DFT results

Li$_{2}$TiO$_{3}$ (lithium titanium oxide) [Imm2, No. 44] was studied in HSE06, where its calculated direct gap E$_{g}$^dir equals 4.48 eV, its calculated density equals 3.54 g/cc and its energy above the convex hull of competing phases equals 20 meV atom⁻¹. When Li2TiO3 (C2/c) is measured, the density is 3.42 g/cm³.
LiNbTe$_{2}$ (lithium niobium telluride) [P$\bar{3}$m1, No. 164] was studied in r²SCAN, where its calculated density equals 6.11 g/cc, its energy above the convex hull of competing phases equals 123 meV atom⁻¹, its cohesive energy of the solid equals 3.81 eV atom⁻¹ and its total density of states (TDOS) at E$_{F}$ equals 0.41 per eV per atom.
LiAl2Se3I [Cm] was studied in r²SCAN+rVV10, for one domain at 0 K, where its magnitude of the longitudinal piezoelectric coefficient d$_{33}$ along c equals 1.0 pC/N.
K2NaCl3 [Cmmm] was studied in r²SCAN, where its total magnetic moment per atom equals 0.00 Bohr magnetons per atom.
Within a learned potential, on a structure that the potential relaxed and DFT didn't, Os$_{4}$Ir$_{2}$B$_{8}$H [P$\bar{3}$m1, No. 164] is found to have a MLIP-relaxed volume (no DFT relaxation) of 9.33 Å^3/atom, a MLFF formation energy E$_{form}$ of the MLFF-optimised structure without DFT re-optimisation of -0.122 eV atom⁻¹ and a MLIP energy above competing phases (MLIP-relaxed structure, no DFT relaxation) of 58 meV atom⁻¹.
Within r²SCAN+rVV10, Li$_{2}$ZnSi (lithium zinc silicide) [P6$_{3}$/mmc, No. 194] is found to have a cell volume per atom of 15.5 Å^3/atom. In experiments on Li2ZnSi (P-3m1), the volume is 16.06 Å³/atom (diffraction).
TlSb (thallium antimonide) [Pm$\bar{3}$m, No. 221] was studied in r²SCAN+rVV10, where its hyperbolic bandwidth equals 0.00 eV, its chroma C* equals 6, its lightness L* equals 86, its redness (a*) equals -1, its CIELAB b* equals 6 and its lowest principal plasma energy equals 8.74 eV.
Within PBEsol with the coupling to phonons, ErNb$_{4}$C$_{5}$ (erbium niobium carbide) [R$\bar{3}$m, No. 166] is found to have an electronic heat capacity coefficient γ$_{el}$ of 13.22 mJ/(mol K²).
Within r²SCAN, K2NiF4-type Ca$_{2}$GeO$_{4}$ is found to have a calculated E$_{g}$ of 4.03 eV.
Pd3InSnS2 [R-3m] was studied in r²SCAN, where its 300 K resistivity of 8-nm-wide square nanowires calculated with the r²SCAN functional equals 63.2 μΩ-cm.
NaTi$_{3}$N$_{4}$ (sodium titanium nitride) [C2/m, No. 12] was studied in r²SCAN, where its ΔH$_{f}$ equals -1.56 eV atom⁻¹.
Within r²SCAN+rVV10, Cs2PdI4Br2 [No. 44] is found to have an electron effective mass for density of states calculations of 0.439 m₀, a minimum directional electron effective mass of 0.071 m₀, a maximum directional electron effective mass of 1.309 m₀, an interband spacing to the next-higher band at the electron band edge of 0.90 eV, a hole DOS mass of 1.654 m₀ and a hole effective mass in the lightest direction of 1.088 m₀.
TaNS [Pmmn] was studied in r²SCAN+D4, where its total magnetic moment per atom equals 0.00 Bohr magnetons per atom.
ThGeO4 [I41/amd] was studied in r²SCAN, where its maximum phonon frequency ω$_{max}$ at the Gamma point (no NAC) equals 827 1/cm, its absolute Raman efficiency of the dominant line in the 700–1400 cm⁻¹ window equals 115.7 10⁻⁹ per cm and steradian, its Raman efficiency summed over all non-longitudinal modes between 700 and 1400 cm⁻¹ equals 242.4 10⁻⁹ per cm and steradian and its area of the most intense Raman band in the 700–1400 cm⁻¹ range as a percentage of the full-spectrum area equals 27 %.
Na$_{4}$HgP$_{2}$ (sodium mercury phosphide) [R$\bar{3}$m, No. 166] was studied in r²SCAN+rVV10, where its total (electronic + ionic) dielectric constant equals 8.6.
Within r²SCAN, TlC2O2 [C2/m] is found to have a calculated density of 5.21 g/cc, an energy above the convex hull of competing phases of 281 meV atom⁻¹ and a cohesive energy of the solid of 5.26 eV atom⁻¹.
Within PBEsol, Ba3W2O9 [R-3c] is found to have a total magnetic moment per atom of 0.00 Bohr magnetons per atom.
Within HSE06, Ruddlesden-Popper Sr$_{2}$SnO$_{4}$ [I4/mmm, No. 139] is found to have a calculated E$_{g}$ of 4.57 eV. Experiment gives Sr2SnO4 (Cmce) an optical gap of 4.6 eV (roughly, at an unstated temperature, by optical absorption).
Within r²SCAN, Ir$_{4}$GaGe$_{3}$ (iridium gallium germanide) [Pm, No. 6] is found to have a ΔH$_{f}$ of -0.32 eV atom⁻¹.
Within DD-r²SCANH with spin-orbit coupling, Sr(SCN)2 [C2/c] is found to have a calculated E$_{g}$ of 5.65 eV.
Hg$_{2}$AuSbF$_{6}$ [P$\bar{3}$1m, No. 162] was studied in r²SCAN+rVV10, where its width of the transparency window above the lowest plasmon equals 0.00 eV, its hyperbolic bandwidth equals 2.66 eV, its chroma C* equals 14, its lightness L* equals 82, its redness (a*) equals 1 and its CIELAB b* equals 14.
Within r²SCAN, PdPtAl$_{4}$ intermetallic [P4/mmm, No. 123] is found to have a width of the transparency window above the lowest plasmon of 0.00 eV, a hyperbolic bandwidth of 0.00 eV, a chroma C* of 24, a lightness L* of 94, a redness (a*) of -6 and a CIELAB b* of 23.
AlB2-type TaB$_{2}$ [P6/mmm, No. 191] was studied in PBEsol, where its resistivity ρ at 300 K equals 9.6 μΩ-cm. As measured, it has a resistivity of 37 μΩ cm (hexagonal).
Within PBEsol, Bi$_{2}$HgSe$_{2}$Cl$_{4}$ [Pnnm, No. 58] is found to have a cell volume per atom of 26.9 Å^3/atom.